With LDA, we obtain for LaNi4Cu in No. 187 ([0001] axis strained uniaxially by +1.5%) an average DOS within approximately ±0.2 eV of the Fermi level of 0.993 states/eV per atom and a largest on-site spin moment of 0.000 Bohr magnetons.
With PBE, we obtain for YMnS3 in No. 194 a formation energy of -1.3 eV atom⁻¹.
With PBE, we obtain for HfZrNbN3 in No. 44 a calculated band gap of 0.0 eV.
Calculations on Cu2ZnSnS4 in I-4 (+1.6% biaxial strain in the (001) plane, other dimensions held) with PBEsol (remark: doubtful: the gap is so narrow that the bands may be crossed or inverted) yield a calculated band gap of 0.0 eV.
With PBEsol, we obtain for CdMnZnS3 in No. 44 (-0.75% isotropic strain within the (001) plane) a calculated band gap of 1.4 eV.
Calculations on silver lanthanum tungstate in No. 12 with PET-OMAD-S (machine-learned potential) yield an atomic volume of 14 Å3/atom.
With r²SCAN, we obtain for cubic Laves phase ZrV2 (+2.4% isotropic strain within the (001) plane) a calculated density of 6.460 g/cm3, a ⟨dNN⟩ of 2.702 Å, a shortest Zr–X distance (X in the first shell) of 2.957 Å, a longest Zr bond length in the first coordination shell of 3.186 Å and an ε⊥ (normal to the (001) plane) of -3.891 %. Experimentally, unstrained ZrV2 (Fd-3m) has a density of 6.4 g/cm³.
With r²SCAN, we obtain for CaMg2Sb2 in No. 164 a second-order elastic constant C13 of 21.83 GPa, a second-order elastic constant C33 of 74.42 GPa, a second-order elastic constant C44 of 30.26 GPa, a νH of 0.225, a longitudinal sound speed in the polycrystalline material of 4.622 km s⁻¹ and a polycrystalline shear wave velocity of 2.754 km s⁻¹. In the lab, CaMg2Sb2 (P-3m1) shows a longitudinal speed of sound of 4.33 km/s (polycrystal) and a transverse speed of sound of 2.716 km/s (polycrystal).
With PBE, we obtain for MgNiCr4O8 in No. 216 (remark: doubtful: it includes the strain energy of another functional's geometry) a formation energy of -1.9 eV atom⁻¹.
Calculations on Fe2AlO4 in No. 74 with SevenNet-0 (machine-learned potential) (remark: not the ground state) yield an atomic volume of 11 Å3/atom.
With PBE, we obtain for Pb2CGe in No. 160 (cell parameters taken from Sn2CGe) a calculated band gap of 0.0 eV.
Calculations on CdHgSSe in P3m1 with optB88-vdW (remark: without LO-TO splitting) yield a maximum zone-center phonon frequency (no LO-TO splitting) of 242 cm⁻¹.